Computed values

W₂S₂SeTe in P3m1, no. 156, biaxial ε∥ = -2%, (0001) plane / r2SCAN+D3(BJ) / computed minimum vertical band gap: 1.578 eV
CsAuSe2 in P4/mbm, at 2 GPa / PBEsol / computed minimum vertical band gap: 1.178 eV
Mg3ZnO4 in Pmmm, +2% biaxial strain in the (100) plane, other dimensions held / HSE06@PBE / computed minimum vertical band gap: 5.006 eV
CuAu-ordered CuInS2 in P-4m2, +1% uniaxial strain along [110], other dimensions held / r2SCAN0 / computed minimum vertical band gap: 2.075 eV / 50th-percentile optical transition energy: 7.027 eV; vs experiment: unstrained CuInS2 (chalcopyrite, I-42d): band gap 1.53 eV (single crystal, 300 K, spectroscopic ellipsometry)
C₈H₆N₂O₂Te₄ in P1̄, no. 2, +3% biaxial strain parallel to (010), zero out-of-plane strain / HSEsol / computed minimum vertical band gap: 0.483 eV
GaAl₃P₂As₂ in Amm2, no. 38 / r2SCAN / computed minimum vertical band gap: 1.819 eV
CaInI₃ in P2₁/m, no. 11 / DD-r2SCANH / computed minimum vertical band gap: 4.333 eV
TiSeHBr in R3m, no. 160, lattice fixed to that of HfSeHBr / HSE06+D3(BJ) / computed minimum vertical band gap: 1.864 eV
LuAlCl₆ in C2, no. 5 / HSE06+D3 / computed minimum vertical band gap: 6.257 eV
β-Zn2V2O7 in C2/m / r2SCAN / computed minimum vertical band gap: 2.509 eV
C₁₈H₁₆N₂O₄ in P1̄, no. 2, pressure: 1.5 GPa / HISS / computed minimum vertical band gap: 3.774 eV / hole eff. mass (directional harmonic avg.): 2.628 m_0
C₁₈H₈N₄O₂ in P2₁/c, no. 14, pressure: 4 GPa / HSE06+D3(BJ) / computed minimum vertical band gap: 2.066 eV
Lu₂Zr₂S₇ in Fd3̄m, no. 227 / CAM-B3LYP / computed minimum vertical band gap: 4.065 eV
C₁₆H₄Cl₄N₄ in P1̄, no. 2, biaxial ε∥ = -0.5%, (010) plane / evGW0@r2SCAN / computed minimum vertical band gap: 3.350 eV
In₃Ga₃PAs₅ in R3, no. 146, -0.5% uniaxial strain parallel to [0001] / HSE06 / computed minimum vertical band gap: 0.527 eV
MgHg₂S₂Se in Cmc2₁, no. 36 / HSE06 / computed minimum vertical band gap: 1.531 eV